Calculated properties

Compound, Symmetry, System, Functional, Result, experiment
hexagonal Ti3Sn, -, "Cu substituting for Sn (Cu_Sn), 1 in every 6 substituted", DFT-HSE06, density of electronic states g(E) within roughly 0.4 eV on either side of the Fermi level 0.639 states/eV per atom, -
Nb2RuCo3, "P63/mmc, no. 194", "(10-10)-oriented surface, film 12.4 angstroms in thickness", DFT-r2SCAN, average nearest-neighbor distance 2.474 Å; slab thickness between the outermost nuclei 10.99 Å; shortest nearest-neighbor distance 2.180 Å, -
ordered MoSe1.5Te0.5, "P2/m, no. 10", "free-standing 2D crystal, 3L", GLLB-SC, calculated E_gap 1.4 eV, "MoSe1.5Te0.5 (alloy, P63/mmc): optical gap 1.42 eV (1 layer, photoluminescence peak)"
LaCoN3, C2/m, "(010) surface, 4.0 Å film", PBEsol+DMFT, max. long-lived d moment (PM state) 0.254 μ_B; max. d-shell μ_inst 1.422 μ_B, -
CoAu5, "P4/mmm, no. 123", -, EAM (force field), volume per atom 16 Å^3/atom, -
TaNbMo2S8, "Pmm2, no. 25", "neutral Mo vacancy (V_Mo) (site 1 of 2), calculated in a cell of 24 atoms", rVV10, mean radial shift ⟨Δr⟩ of the defect's first neighbours (negative if inward) 0.041 Å; maximum change in position of a host atom 0.076 Å, -
Zn6SeTe5, Pmm2, "Al substituting for Zn (site 1 of 4), 1 in 12", MACE-MPA-0 (machine-learned potential), substitutional energy 0.4 eV, -
NiAl2O4, I41/amd, "Ti substituting for Ni, 1 in 4", DFT-PBEsol, substitutional energy -4.4 eV, -